Within r²SCAN, tetragonal Mg-Ag-Al-In compound Mg8Ag6AlIn (I4/mmm, no. 139) (remark: doubtful: the k-mesh, or the interpolation on it, may be too coarse) is found to have a cell length a of 4.657 Å and a c of 27.68 Å.
Within PET-OMat-S (machine-learned potential), CsCl-type TiIr is found to have a cell volume per atom of 15 Å³/atom. Experimentally, TiIr (P4/mmm) has a volume of 14.74 Å³/atom (diffraction).
orthorhombic cadmium zirconium fluoride (CdZrF6) (Cmme, no. 67) was studied in HSE, where its calculated bandgap energy equals 7.3 eV.
K2ZrF4Br2 (I4/mmm) was studied in r²SCAN, where its formation enthalpy equals -3.1 eV/atom.
Within HSE, trigonal strontium lead tin oxide (Sr3PbSn2O9) (P-3m1, no. 164) is found to have a calculated Eg (direct) of 2.122 eV.
Within HSE, perovskite CdTiO3 (Pnma, no. 62) (+1.6% [001] uniaxial strain) is found to have a strong optical absorption onset E_onset at 10 μm⁻¹ of 4.006 eV, an optical reflectance for 589 nm light of 17.61 %, an optical constant n at 589 nm of 2.446, an absorption index k at 589 nm of 0.000, an optical constant n at 193 nm of 1.841 and an absorption index k at 193 nm of 1.122.
WSnPtS6 (P3m1) (on the lattice of VSnPtS6) was studied in HSE, where its calculated bandgap energy equals 0.0 eV.
Within GGA-PBEsol, tetragonal barium iron selenide (BaFe2Se4) (I4/m, no. 87) ((001) in-plane biaxial strain of +1.5%) (remark: not the ground state) is found to have a magnetic moment per atom of 0.2 Bohr magnetons per atom.
monoclinic scandium lutetium nitride (ScLu5N6) (C2/m, no. 12) was studied in HSE (remark: doubtful: it includes the strain energy of another functional's geometry), where its formation enthalpy equals -1.9 eV/atom.
tetragonal molybdenum boride (MoB) (I41/amd, no. 141) (uniaxial strain ∥ [001]: -4.5%, transverse dimensions constant) was studied in mBEEF, where its DOS within ~0.2 eV of EF equals 0.296 states/eV per atom, its strain energy Es equals 43.04 meV/atom and its uniaxial stress σ (positive in tension) equals -31.80 GPa.
tetragonal Co-Pt-Fe compound CoPt2Fe (P4/mmm, no. 123) was studied in GGA-PBEsol, where its cell volume per atom equals 13 Å³/atom.
Within GGA-PBEsol, rhombohedral cobalt nickel silicide (CoNi3Si4) (R3, no. 146) ((11-20) in-plane biaxial strain of +1%) is found to have a cell volume per atom of 11 Å³/atom.